ordered InTe0.5Se0.5 in No. 186; r2SCAN+D3(BJ); volume: 32.8 Å³/atom
SeSiZr in No. 129, I at the Se position (I_Se), on 1 of 8 sublattice sites; PBEsol; lattice constant a: 3.552 Å; mean distance from the doped site to its 4 nearest neighbours: 2.934 Å; change in volume per atom: 7.874 %
AlAs6Ga3In2 in No. 6, Cd at the Ga position (Cd_Ga) (site 1 of 3), on 1 of 6 sublattice sites; r2SCAN+rVV10 (remark: doubtful: it includes the strain energy of another functional's geometry); substitution energy: 1.21 eV
GeSb2Te4 in No. 160, neutral interstitial Ge (Ge_i), periodic cell with 28 atoms; rev-vdW-DF2; largest shift of a host atom: 0.362 Å
hexagonal Cl3La; PBE; calculated band gap: 3.76 eV; vs experimental value: optical gap 6.53 eV (10 K, luminescence excitation spectrum)
HfSSe in No. 10, sheet, 4 monolayers; HSE06@PBE; calculated smallest direct gap: 1.395 eV
CrO3 in Ama2, neutral O vacancy (site 1 of 3), 32-atom cell; rVV10; net spin moment of the cell: 2 μB; largest spin moment on one atom: 0.686 μB
ordered Sc0.8In0.2N (1 1 0) in No. 12, 12.1 Å thick layer; r2SCAN+SOC (remark: doubtful: it includes the strain energy of another functional's geometry); surface energy: 2.77 J/m2
Al3Ni in No. 166; vdW-DF-cx; density of states within about 0.4 eV of the Fermi level: 0.348 states/eV per atom
Al2CuRh in No. 123; PET-OMat-S (machine-learned potential); formation energy: -0.64 eV/atom
CdMg5 in No. 12, neutral interstitial Cd (Cd_i), periodic cell with 36 atoms; LAK; density of states within about 0.4 eV of the Fermi level: 0.323 states/eV per atom
Au3In, (100) film, thickness ~7 Å, Co replacing the outermost Au atoms; PBEsol; net magnetic moment: 0.83 μB/atom
InBiPBr, S substituting for Br in a sheet, under +2% of biaxial strain in its plane, 11.1% S; PBEsol; height between the outermost atoms: 4.880 Å; mean distance from the doped site to its 3 nearest neighbours: 2.575 Å; change in area per atom: 0.000 %
PbSi2Ge3 in Imm2, (010) surface, 6.1 Å film; PBEsol; work function: 4.80 eV
CN2Nb2Ti (0 1 0) in No. 44, 8.7 Å thick layer; PBEsol; surface energy: 1.69 J/m2
Br2Pb (1 0 0) in No. 136, 17.6 Å thick layer; PBEsol; surface energy: 0.14 J/m2
Ge4STe3 in Pm, neutral Ge vacancy (next to 2 S and 2 Te), 32-atom cell, from the pure elements; r2SCAN; formation energy: -0.29 eV
NNaSn (11-20) in No. 186, 5.0 Å thick layer; LDA; electron affinity: 3.52 eV
Ge3Mg2O8, (100) film, thickness ≈ 10 Å, indices referred to the ordered cell, Zn substituted for the outermost Mg; PBE+D3(BJ); electron affinity: 3.64 eV
Lu2ScAlO6 in R3; MACE-MPA-0 (machine-learned potential); elastic constant C44: 84.82 GPa; Poisson's ratio (Hill average): 0.293; longitudinal speed of sound in a polycrystal: 6.266 km/s; transverse speed of sound in a polycrystal: 3.389 km/s; elastic Debye temperature: 493.4 K
MgO, (110) film, thickness ~12 Å, Zn replacing the outermost Mg atoms; PBEsol; calculated band gap: 1.29 eV
ordered W0.5Mo0.5Se2 in No. 59, sheet, 1-layer; LDA; cleavage energy: 0.30 J/m2
AuCrO2 in No. 166; PBE; calculated widest gap near the Fermi level: 0.635 eV; calculated gap between filled and empty levels: 0.635 eV
As2LaPd2 in No. 139, neutral Pd on the La site (Pd_La), 25-atom cell, chemical potentials of the pure elements; PET-MAD-S 1.6 (machine-learned potential); formation energy: 4.30 eV